Simulation summary

We ran DFT-PBE on Al₄La [I4/mmm, tetragonal] and found that its V/N is 21.3 A^3/atom. When Ga₂AsSb [P-4m2, tetragonal] (under an applied pressure of 3 GPa) is calculated with DFT-PBEsol, the N(E) within ~0.2 eV of EF is 0.381 states/eV per atom. When AlGa₇As₈ [Cm, monoclinic] (under biaxial strain of +1% in the (100) plane) is calculated with HSE06@PBE, the calculated band-gap energy is 0.74 eV. We ran DFT (LDA) on Hf2Au [I4/mmm] (+3% biaxial strain in the (001) plane) and found that its calculated band-gap energy is 0.00 eV. We ran DFT-PBE on TiSi₃O₈ [C2/m, monoclinic] (under biaxial strain of +0.75% in the (010) plane) and found that its V/N is 8.8 A^3/atom. When rhombohedral Bi₂Se₃ [R-3m, rhombohedral] is calculated with DFT (LDA), the lowest zone-center optical phonon frequency (negative if imaginary) is 46.08 cm⁻¹. When LiBiO3 [R-3] is calculated with DFT (r2SCAN), the average electron effective mass is 0.38 m_0. When Cr₂MgO₄ [Fd-3m, cubic] is calculated with hybrid DFT (HSE06) (remark: not the ground state), the calculated band-gap energy is 4.16 eV. When Cr2MgO4 (Fd-3m) is measured, the optical gap is 1.95 eV (nanostructure, diffuse reflectance). When Pb2Sn2S3Te [Pmmm] is calculated with PET-OMat-S (machine-learned potential), the V/N is 28.2 A^3/atom. We ran DFT-PBE on ZrTiN2 [R-3m] and found that its V/N is 10.9 A^3/atom. We ran HSE06@PBE on a sheet of In6TeSSe4 (+3.2% uniaxial strain in its plane, at right angles to a shortest lattice vector) (remark: doubtful) and found that its ionization potential is 6.18 eV. When w-BN (under biaxial strain of +1% in the (0001) plane) is calculated with DFT-PBE, the total (electronic + ionic) dielectric constant is 6.9. As measured, unstrained BN (phase not stated) has a static permittivity of 4.1 (ceramic, at 1 MHz). When TiO2 [P3221] is calculated with DFT-PBEsol, the calculated lowest direct band-gap energy E_dir is 3.397 eV. Measurements on TiO2 (anatase, I41/amd) find a smallest direct gap of 3.5 eV. When A-La₂O₃ is calculated with GW (G0W0 from PBE), the calculated lowest direct band-gap energy E_dir is 5.306 eV. Experiment gives La2O3 (C-form, Ia-3) an optical gap of 5.6 eV (film, onset of strong absorption, UV absorption edge). When InCuO₂ [P3m1, trigonal] (+3% uniaxial deformation along [0001], cell otherwise fixed) is calculated with PBE+D3(BJ), the N(E) within ~0.2 eV of EF is 0.458 states/eV per atom, the ⟨vF⟩ is 1.794 10⁵ m/s, the strain energy Es is 3.972 meV/atom and the axial stress under uniaxial loading (tensile positive) is 2.852 GPa. When SnZrPb₂O₆ [P4mm, tetragonal] is calculated with DFT-PBE, the hole effective mass mh* harmonically averaged over directions is 0.728 m_0 and the energy per atom referenced to the P4/mmm structure is -29.95 meV/atom.